Simulation summary

LDA run on CdPbSb2 [I-42d] finished: volume = 34.2 Å³/atom
B3LYP+SOC run on RaPdBr6 [R-3m] finished: calculated minimum vertical band gap = 1.350 eV
LDA run on beta-titanium(III) bromide [P6_3/mcm] finished: largest single-site spin moment (m_max) = 0.001 Bohr magnetons
r2SCAN run on Sc4Si3GeO14 [Pm] (remark: doubtful) finished: effective mass of electrons = 7.54 m₀
PBEsol run on MgTlBiCl6 [P312], +2.4% equibiaxial strain in (11-20), other strain components zero finished: calculated minimum vertical band gap = 3.538 eV
HSE06 run on Li2TlPO4 [I-42m], uniaxial [100] strain of -1.5%, laterally clamped finished: average nearest-neighbor distance = 1.826 Å, shortest O nearest-neighbour distance = 1.547 Å, longest O–neighbour distance in the first coordination sphere = 1.547 Å
HSE06 run on MgZnSi2N4 [I-4] finished: calculated minimum vertical band gap = 4.942 eV
HSE06 run on Co3CuAl2 [P4mm], -3% biaxial strain in the (001) plane (remark: doubtful: the cell isn't fully relaxed) finished: calculated VBM–CBM gap = 0.00 eV
r2SCAN run on MgYZn2Al [I-4m2] finished: lowest optical-branch frequency at the BZ center (negative for an imaginary mode) = 110.7 cm^-1
SOGGA run on Ga7NAs6 [R3m] (remark: doubtful: it includes the strain energy of another functional's geometry) finished: ΔH_f = -0.18 eV/atom
SCAN run on Co3Rh [Pm-3m], on the lattice of Ir3Rh finished: calculated VBM–CBM gap = 0.00 eV
rev-vdW-DF2 run on TaMoRu3Ag3 [P-6m2] finished: ΔH_f = 0.29 eV/atom
r2SCAN+rVV10 run on PtAg2Cu3 [P2/m] finished: ΔH_f = 0.01 eV/atom
r2SCAN-L run on GaAl3P3Sb [Cm] finished: volume = 22.4 Å³/atom
vdW-DF3-opt2 run on Sc3Te2Se [P-3m1] finished: near-Fermi-level density of states (DOS, window half-width ≈ 0.2 eV) = 0.765 states/eV per atom
HSE12s run on LaIr2GeSi [I4mm] finished: calculated VBM–CBM gap = 0.00 eV
r2SCAN run on FrKF2 [R-3m], -2.4% equibiaxial strain in (0001) finished: lowest optical-branch frequency at the BZ center (negative for an imaginary mode) = 67.25 cm^-1, mean high-frequency relative permittivity = 2.301, polarization-averaged long-wavelength refractive index = 1.517, Δn (n_e − n_o) = -0.036
DD-r2SCANH run on yttrium orthoniobate (YNbO4) [Cmc2_1] finished: calculated VBM–CBM gap = 5.21 eV; vs measured: YNbO4 (monoclinic fergusonite, C2/c): band gap 4.55 eV (powder, UV-vis diffuse reflectance)
HSE06 run on MoSi2-type Au2Al [I4/mmm], +3% biaxial strain in the (110) plane (remark: without LO-TO splitting) finished: highest phonon wavenumber at q = 0 (without LO–TO splitting) = 245 cm^-1
r2SCAN run on W3Ir [Pm-3n] finished: ΔH_f = -0.01 eV/atom
HISS run on L12 VRh3, uniaxial [001] strain of +2.4%, laterally clamped (remark: without LO-TO splitting) finished: highest phonon wavenumber at q = 0 (without LO–TO splitting) = 252 cm^-1
PBEsol run on Hf2W2N3 [Imm2] finished: calculated VBM–CBM gap = 0.00 eV
r2SCAN run on MgZn4S4Se [R3m] finished: reciprocal of the direction-averaged inverse hole effective mass = 0.633 m₀
HSE06 run on Ba2TiSnS6 [R-3] finished: calculated VBM–CBM gap = 0.94 eV